Calculated properties

rock-salt zirconium(III) nitride [Fm-3m]; r2SCAN meta-GGA; volume per atom 12.1 Å³/atom; vs experiment: volume 11.99 Å³/atom (diffraction)
TiTaCN [R3m]; DFT (PBEsol); volume per atom 10.2 Å³/atom